Simulation summary

Crystal & Space group & Case & measured & Functional & Remark & Computed minimum vertical band gap [eV] \\
\hline
h-BN & P63/mmc & sheet, 1 layer & BN (hexagonal (layered), P63/mmc): smallest direct gap 6.42 eV (film, 300 K, photocurrent excitation spectroscopy) & hybrid DFT (HSE06) & - & 6.167 \\
ScKS2(11-20) slab & R-3m & 5.7 Å thin film & - & HISS & - & 3.124 \\
copper germanium sulphide (Cu2GeS3) & Fdd2 & (010)-oriented surface, 11.2 Å thin film & bulk Cu2GeS3 (Cc): band gap 1.59 eV (exciton photoluminescence) & HSE12s & - & 1.703 \\
Pb5Se2Te3(100) slab & Immm & 6.7 Å thin film & - & hybrid DFT (HSE06) & doubtful: the cells may differ in a second way, such as a distortion that only some of them made, so their differences needn't come from the stated change & 0.837 \\
BaTeS3 & Pnma & - & - & HISS & - & 3.351 \\
Pb3Se2Te(11-20) slab & P-3m1 & 6.6 Å thin film & - & hybrid DFT (HSE06) & - & 0.473 \\
ZnMgO2(100) slab & P-4m2 & 11.3 Å thin film & ZnMgO2 (alloy, P63mc): band gap 4.5 eV (film) & hybrid DFT (HSE06) & - & 3.523 \\
In4CdP4Se(11-20) slab & R3m & 6.3 Å thin film & - & hybrid DFT (HSE06) & - & 1.498 \\